Simulation summary

formula & symmetry & case & method & net magnetic moment [μB/atom] & observed \\
\hline
gallium ferrite (FeGaO3) & P63/mmc, no. 194 & ↑↑↓↓ & DFT (PBEsol) & 0.00 & FeGaO3 (orthorhombic Pc2_1n, Pna21): saturation moment per atom = 0.09 μB (ceramic, 5 K, vibrating sample magnetometry) \\
C4H24Cl2N8NiO8S4 & P-1, no. 2 & - & PBEsol+SOC & 0.04 & - \\
FeNb2Ta3 & Cmmm, no. 65 & alternating spin-up and spin-down (110) planes & HSE06 hybrid DFT & 0.00 & - \\
AlCr4CuSe8 & F-43m, no. 216 & uniaxially strained by -2% along [110] & DFT (PBEsol) & 0.85 & - \\
Co4RuZr & F-43m, no. 216 & - & DFT (PBEsol) & 1.06 & - \\
sodium manganese dioxide (NaMnO2) & P2/c, no. 13 & uniaxially strained by -0.75% along [001] & HSE06 hybrid DFT & 0.00 & - \\
fcc iron & - & uniaxially strained by -1.5% along [110] & r2SCAN+SOC & 2.79 & Fe (fcc, Fm-3m): saturation moment per atom = 2.5 μB (film, metastable fcc, epitaxial, high-spin, lattice constant 3.65 A) \\
VOH3 & Aem2 & - & HSE06+D3(BJ) & 0.40 & - \\